First-principles data

## L12 Al3Y (Pm-3m)
SCAN results
calculated VBM–CBM gap: 0.00 eV

## IrB (Cmcm), on the lattice of NiB
DFT-HSE06 results
calculated VBM–CBM gap: 0.00 eV

## SrPb4SeS4 (Imm2)
evGW0@PBEsol results
calculated VBM–CBM gap: 1.34 eV

## CaPbSe2 (R-3m)
HSE12 results
calculated VBM–CBM gap: 2.23 eV

## BeCd3O4 (I-42m)
LDA (VWN) results
calculated VBM–CBM gap: 0.32 eV

## Ca2SeF2 (I4/mmm)
mTASK results
calculated VBM–CBM gap: 4.76 eV

## wurtzite MgSe, -1.5% biaxial strain in the (10-10) plane
DFT-HSE06 results
calculated VBM–CBM gap: 3.62 eV
experimental value: unstrained MgSe (zincblende, F-43m): band gap = 4.0 eV

## AgBiF4 (I4_1/amd), +2.4% biaxial strain in the (001) plane, other dimensions held
DFT-HSE06 results
calculated VBM–CBM gap: 5.03 eV

## Ti3Nb (Cmcm)
PBEsol+DMFT results
calculated VBM–CBM gap: 0.00 eV
experimental value: Ti3Nb (phase not stated): band gap = 0 eV (a metal, no gap)

## MgAl (Cmmm), on the lattice of MgZn
DFT (LDA) results
calculated VBM–CBM gap: 0.00 eV
experimental value: unstrained MgAl (phase not stated): band gap = 0 eV (metallic, no gap)

## Ta3Rh (Pm-3n)
HISS+SOC results
calculated VBM–CBM gap: 0.00 eV
experimental value: band gap = 0 eV (A15, a metal, no gap)

## BaMgAg (P-6m2)
SG4 results
calculated VBM–CBM gap: 0.00 eV

## LiSr2PO (P4/mmm), on the lattice of LiSr2AsO
SCAN results
calculated VBM–CBM gap: 0.46 eV

## ZnTe (F-43m)
DFT-HSE06 results
calculated VBM–CBM gap: 2.25 eV
experimental value: band gap = 2.39 eV (2 K)

## Bi3S3O2 (I4/mmm), +2.4% biaxial strain in the (001) plane
HSE06+D3(BJ) results
calculated VBM–CBM gap: 0.74 eV

## Pb2AlNbO6 (Fm-3m), +1.2% shear strain between [001] and [110]
PBEsol0 results
calculated VBM–CBM gap: 4.55 eV

## ZrIrNiSi2 (I-4m2), on the lattice of ZrCoNiSi2
DFT-PBEsol results
calculated VBM–CBM gap: 0.00 eV

## WV2 (Fd-3m), on the lattice of TaV2
DFT (LDA) results
calculated VBM–CBM gap: 0.00 eV

## PbFCl-type LaSF
AM05 results
calculated VBM–CBM gap: 1.30 eV
experimental value: optical gap = 3.0 eV (tetragonal, PbFCl type, diffuse reflectance)

## In2Ge2S7 (C2/m)
DFT-HSE06 results
remark: doubtful: it relaxed to a cell whose proportions differ from the given one's by over 8%
calculated VBM–CBM gap: 1.13 eV

## TiTaNb2 (F-43m), on the lattice of TiTaW2
DFT-HSE06 results
calculated VBM–CBM gap: 0.00 eV

## AuRhF4 (Cmmm)
HSE06+D3(BJ) results
calculated VBM–CBM gap: 1.80 eV

## Zn5S2Se3 (Imm2)
AM05 results
calculated VBM–CBM gap: 1.52 eV
experimental value: ZnS0.4Se0.6 (alloy, F-43m): band gap = 2.83 eV (film, optical transmittance)

## CaRuCu2 (R3m)
DFT-HSE06 results
calculated VBM–CBM gap: 0.00 eV

## Ta5Nb3 (P4/mmm)
WC results
calculated VBM–CBM gap: 0.00 eV

## Sr2Ca4Te3Se3 (C2/m)
GW (G₀W₀@PBE) results
calculated VBM–CBM gap: 3.04 eV

## Sr2LaSbO6 (C2/m)
DD-RSH-CAM+SOC results
calculated VBM–CBM gap: 6.96 eV

## ordered Hf0.5Zr0.5Se5 (Amm2)
HSE06+D3(BJ) results
calculated VBM–CBM gap: 0.00 eV

## high-temperature Ru2Ge3, +3% biaxial strain in the (001) plane, other dimensions held
mBJ results
calculated VBM–CBM gap: 0.26 eV
experimental value: unstrained Ru2Ge3 (tetragonal high-temperature phase, P-4c2): band gap = 0.34 eV (high-temperature phase, gap derived from resistivity, resistivity vs temperature)

## Bi2STeCl2 (P3m1)
r2SCAN+D3(BJ)-ATM results
calculated VBM–CBM gap: 1.27 eV

## Mg3Hg2ZnS6 (P3m1)
DFT-HSE06 results
calculated VBM–CBM gap: 1.58 eV

## CaLaFe2C2 (Imma)
DFT-HSE06 results
calculated VBM–CBM gap: 0.00 eV